compound & space group & theory & volume per atom [Å³/atom] & observed \\
\hline
monoclinic ordered Mo0.5W0.5S1.5Se0.5 & Pm & rVV10 & 19 & - \\
monoclinic InVO4 & C2/m & DFT-PBEsol & 14 & InVO4 (Cmcm): volume 13.53 Å³/atom (diffraction) \\